First-principles data

Within r²SCAN+rVV10, cubic BaSi2 is found to have an incompressibility of 59 GPa. Measurements on BaSi2 (Pnma) find a bulk modulus of 27.9 GPa.

NiScSe (No. 164) was studied in r²SCAN+rVV10, where its calculated band gap equals 0.00 eV.

MgNi2O4 (No. 141) was studied in r²SCAN+U, where its net magnetic moment μ equals 0.29 Bohr magnetons per atom.

RuNb2O6 (No. 60) was studied in r²SCAN, where its crystal density equals 6.28 g/cc, its E_compound − E_competing phases equals 6 meV per atom and its cohesive energy E_c equals 6.46 eV atom⁻¹.